Within r2SCAN+rVV10, a 2D form of ordered HfNCl0.5Br0.5 (R3m, rhombohedral) (1 layer thick) is found to have a calculated band gap of 2.5 eV. Within PBE, the (001) B1 rubidium fluoride surface (thickness t = 11.5 Å) is found to have an average nearest-neighbor distance ⟨d_NN⟩ of 2.820 angstrom, a separation of the film's two opposite outermost atomic planes of 8.590 angstrom and a minimum interatomic distance of 2.810 angstrom. A sheet of Bi2Sb2SeSTe4 was studied in r2SCAN (remark: doubtful), where its CBM depth below vacuum equals 4.0 eV. Within PBE, the (11-20) surface of RbLaO2 (R-3m) (3.8 Å film) is found to have a CBM depth below vacuum of 1.2 eV. Within RPBE, PtCuAl3 (P3m1) is found to have a density of electronic states g(E) within roughly 0.4 eV on either side of the Fermi level of 0.216 states/eV per atom. In at the Sn position (next to 1 Si and 3 Sn) in ordered Sn0.5Ge0.25Si0.25 (R3m, rhombohedral) (1/14 substitution) was studied in PBEsol, where its density of electronic states g(E) within roughly 0.4 eV on either side of the Fermi level equals 0.214 states/eV per atom. Ti at the Ga position (site 1 of 4) in InGa4AlP6 (P3m1, trigonal) (1/12 substitution) was studied in optB88-vdW, where its total spin magnetic moment of the cell equals 1 Bohr magnetons and its largest on-site spin moment equals 0.808 Bohr magnetons. the (110) Cu4OS surface (P-43m, cubic) (thickness t = 9.6 Å) was studied in PBEsol, where its average nearest-neighbor distance ⟨d_NN⟩ equals 1.962 angstrom, its separation of the film's two opposite outermost atomic planes equals 6.365 angstrom and its minimum interatomic distance equals 1.873 angstrom. A (110) film of LiCl (about 7 Å thick, with Na for the outermost Li) was studied in PBE, where its CBM depth below vacuum equals 1.5 eV. Within LDA, ordered Al0.75Ga0.25P0.875Sb0.125 (Cm, monoclinic) (remark: doubtful: it includes the strain energy of another functional's geometry) is found to have a heat of formation of -0.5 eV atom⁻¹. Within PBEsol, the (101) PdPb2 surface (I4/mcm, tetragonal) (thickness t = 11.1 Å) is found to have a density of electronic states g(E) within roughly 0.2 eV on either side of the Fermi level of 0.479 states/eV per atom. ordered MoS1.5Se0.5 (P3m1, trigonal) was studied in PBE0, where its calculated largest gap near E_F equals 2.077 eV and its calculated gap between the highest occupied and lowest unoccupied levels equals 2.077 eV. Experiment gives MoS1.5Se0.5 (alloy, P63/mmc) an optical gap of 1.79 eV (1 layer, photoluminescence). Within LDA, a neutral B-on-As antisite (site 3 of 4) in GaB5As6 (Pmm2, orthorhombic) (24-atom cell, chemical potentials of the pure elements) (remark: doubtful) is found to have an E_f of 2.5 eV. VWSi (P-62m, hexagonal) was studied in PBEsol, where its calculated band gap equals 0.0 eV. Within AM05, the (110) chalcopyrite silver gallium sulfide surface (I-42d, tetragonal) (thickness t = 7.9 Å) is found to have an E_vac − E_VBM of 5.8 eV. Within PBE+D3(BJ), a 2D form of ordered Hf0.5Zr0.5AsBr (P2/m, monoclinic) (2-layer slab) is found to have a work function of 4.8 eV. Within BLYP+D3(BJ), a 2D form of ordered In0.5Ga0.5Se (R3m, rhombohedral) (2-layer slab) (remark: doubtful) is found to have a CBM depth below vacuum of 4.6 eV. Within HSE06, AlBNAs (P-6m2, hexagonal) is found to have a calculated band gap of 1.0 eV. Within r2SCAN, a neutral Cu vacancy in Cu2CdSnO4 (P312, trigonal) (24-atom cell, chemical potentials of the pure elements) (remark: doubtful: it includes the strain energy of another functional's geometry) is found to have an E_f of 1.2 eV. Within PBE, the (110) sodium chloride surface (thickness t = 10.0 Å) is found to have a surface formation energy of 0.3 J m-2. Experimentally, NaCl (Fm-3m) has a surface energy of 0.3 J/m² (single crystal). NbW2 (Fmmm, orthorhombic) was studied in PBEsol, where its density of electronic states g(E) within roughly 0.2 eV on either side of the Fermi level equals 0.456 states/eV per atom and its mean Fermi speed equals 7.820 10⁵ m/s. Within MEAM (force field), the (10-11) surface of PtCu (R-3m) (9.2 Å film) is found to have a surface formation energy of 1.7 J m-2. Within PET-OMat-S (machine-learned potential), VMo3Co4Si4 (P-43m) is found to have a heat of formation of -0.3 eV atom⁻¹. the (100) ordered Mg0.6Zn0.4O surface (C2/m, monoclinic) (thickness t = 13.0 Å) was studied in PBEsol, where its CBM depth below vacuum equals 4.0 eV. Within PBE, a sheet of Ge4Se3S is found to have an E_vac − E_VBM of 4.6 eV. Within PBE, the (11-20) ordered In0.8Al0.2P surface (R3m, rhombohedral) (thickness t = 6.2 Å) is found to have a CBM depth below vacuum of 4.6 eV. MnBiSbTe4 (R3m, rhombohedral) was studied in PBE, where its largest on-site spin moment equals 4.255 Bohr magnetons. A neutral Sn vacancy (site 1 of 2) in LiSbSn2O6 (R3, rhombohedral) (30-atom simulation cell) was studied in LDA, where its calculated gap between the highest occupied and lowest unoccupied levels equals 0.000 eV. Within SevenNet-0 (machine-learned potential), MgZn4O5 (Cm) is found to have a K_0 of 126 GPa. Within PBE, the (001) RuRh surface (C2/m, monoclinic) (thickness t = 4.6 Å) is found to have a work function of 4.7 eV. Within PBEsol, the (0001) TaGeSi surface (P3_212, trigonal) (thickness t = 6.6 Å) is found to have a work function of 4.3 eV. Within PBEsol, tetragonal SrTiO3 (I4/mcm) is found to have a volume per atom of 12 Å³ per atom. Measurements on SrTiO3 (I4/mcm) find a volume of 11.84 Å³/atom (diffraction).